Calculated properties

In2SSe2 (P-3m1, #164) / LDA / volume 24 A^3/atom
TiMoNb3Ru5 (Pm, #6), uniaxially strained by +3% along [100] / MACE-MPA-0 (machine-learned potential) / elastic strain energy 17.38 meV per atom / uniaxial stress (tension positive) 2.417 GPa
PbO, isolated sheet, cell parameters taken from SnO / HSE06 / VBM depth below vacuum 5.5 eV
CoPt2NiSi4 (Pm, #6), uniaxially strained by -1% along [001] / PBEsol / computed band gap 0.0 eV
Sn2GeSiO8 (Pmmm, #47) / r2SCAN / lattice parameter along the a axis 3.001 Å / cell length b 6.450 Å / unit-cell edge length c 6.474 Å / D_calc 6.176 g cm⁻³ / mean nearest-neighbour distance 1.912 Å
ScZnGaO4 (R3m) / LDA / D_calc 5.289 g cm⁻³ / mean nearest-neighbour distance 1.945 Å / lattice parameter along the a axis 3.242 Å / unit-cell edge length c 25.26 Å / mean bond length between the Ga site and its 5 nearest neighbours 1.903 Å
ZrO2 (Pca21), -1% biaxial strain in the (001) plane / PBEsol / hole eff. mass (directional harmonic avg.) 2.012 m_e / elastic strain energy 3.436 meV per atom / mean in-plane stress (negative in compression) -4.620 GPa
RuNiGeSi (Pmn21, #31) / SevenNet-l3i5 (machine-learned potential) / volume 14 A^3/atom
PtMoSe2Te2 (P3m1, #156) / r2SCAN / density of states within about 0.2 eV of the Fermi energy 0.435 states/eV per atom
LiNbO3 (C2/m, #12), under biaxial strain of +1% in the (001) plane / PBE / longest O–X distance (X = first-shell neighbor) 2.106 Å / strain perpendicular to the (001) plane 0.715 %
orthorhombic SnS (Pnma, #62), under biaxial strain of +3% in the (100) plane / HSE06@PBE (remark: doubtful) / computed band gap 1.5 eV [expt.: unstrained SnS (Pnma): band gap = 1.09 eV]
orthorhombic LaInO3 / MACE-MPA-0 (machine-learned potential) / volume 14 A^3/atom [expt.: volume = 13.97 Å³/atom (295 K, diffraction)]